First-principles data

OFR2 predicts that Pd5Ag2Sb in I4/mmm, #139 (remark: doubtful: it includes the strain energy of another functional's geometry) has an E_form of -0.23 eV atom⁻¹. LDA gives ReCoGe in P-62m, #189 (on the lattice of MnCoGe) a density of electronic states g(E) within roughly 0.2 eV on either side of the Fermi level of 1.163 states/eV per atom and a largest local spin magnetic moment μ_spin of 0.000 Bohr magnetons. HSE06 gives RbK2Cu3Sb2 in R-3m (on the lattice of RbK2Cu3As2) an elastic stiffness coefficient c33 of 65.81 GPa, an elastic stiffness coefficient c44 of 20.14 GPa, a VRH Poisson's ratio of 0.310, a vL (polycrystal) of 3.487 km/s, a polycrystalline transverse sound velocity of 1.830 km/s and an elastic Debye temperature θD of 205.8 K. r2SCAN predicts that Ta2Ag in Fmmm, #69 has a D_calc of 14.69 g/cm³, a mean nearest-neighbour (NN) spacing of 2.806 angstrom, an a of 3.529 angstrom, a unit cell dimension b of 4.362 angstrom, a cell parameter along the c axis of 13.80 angstrom and a ⟨d⟩ from the Ta site to its 14 NNs of 3.032 angstrom. HSE06 gives CaAg2Ge2 in I4/mmm, #139 (+4.5% biaxial strain in the (001) plane) a calculated E_gap of 0.00 eV. In the lab, Pb3O4 (P42/mbc) shows a volume of 18.20 Å³/atom (293 K, diffraction). HSE06 predicts that Pb3O4 in Pbam has a cell volume per atom of 17.4 Å³/atom. r2SCAN+D3(BJ) gives C20H18 in C2, #5 an electron band mass of 3.05 m₀. HSE12s predicts that HfPd2Cu in P4/mmm, #123 has a calculated E_gap of 0.00 eV. HSE06 predicts that K2SnBrI3 in I4mm, #107 has a D_calc of 3.252 g/cm³, a mean nearest-neighbour (NN) spacing of 3.097 angstrom, an a of 6.200 angstrom, a cell parameter along the c axis of 17.47 angstrom and a mean first-shell distance ⟨R⟩ for the K site of 3.956 angstrom. r2SCAN+D3(BJ) gives LaH2Br in R-3m, #166 (on the lattice of LaH2I) a calculated E_gap of 2.67 eV. BEEF-vdW gives Ir3NiGa2 in P-3m1, #164 an E_form of -0.26 eV atom⁻¹. PBEsol predicts that RhNi5Cu4 in P4/mmm, #123 has an E_form of 0.05 eV atom⁻¹. WC gives SnSe (tin selenide) in Pm-3m, #221 a density of electronic states g(E) within roughly 0.2 eV on either side of the Fermi level of 0.509 states/eV per atom and an average vF of 7.546 10⁵ m/s. r2SCAN predicts that InB4AsPSb3 in P1, #1 has a D_calc of 5.765 g/cm³, a mean nearest-neighbour (NN) spacing of 2.196 angstrom, an a of 3.615 angstrom, a unit cell dimension b of 6.317 angstrom, a cell parameter along the c axis of 8.652 angstrom and a ⟨d⟩ from the B site to its 4 NNs of 2.205 angstrom. LDA predicts that C7H5IO2 in P21, #4 (at 3 GPa) has a calculated lowest direct bandgap of 1.775 eV. HSE06 predicts that FrCs3H4O4 in Cm has a calculated E_gap of 4.95 eV. r2SCAN gives MgCd3S2Se2 in R3m an E_form of -0.96 eV atom⁻¹. MS0 predicts that Au4In3Sn2Sb in P3m1, #156 has a density of electronic states g(E) within roughly 0.2 eV on either side of the Fermi level of 0.340 states/eV per atom. optB88-vdW predicts that MnIrZn4 in C2/m, #12 has a net spin moment of 0.00 μB per atom. r2SCAN predicts that Nb2Mn3Au in P63/mmc, #194 has an E_form of 0.13 eV atom⁻¹. PET-OMat-S (machine-learned potential) gives HfScLiCuSn4 in Pmm2, #25 an E_form of -0.33 eV atom⁻¹. PBEsol gives ZrMnO4 in P21/c, #14 a calculated E_gap of 0.75 eV. Measurements on UAsS (P4/nmm) find a band gap of 0 eV (a metal, no gap). r2SCAN+SOC predicts that UAsS in P4/nmm, #129 has a calculated E_gap of 0.00 eV. LDA predicts that Co2NiIn in P4/mmm, #123 has a net spin moment of 0.69 μB per atom.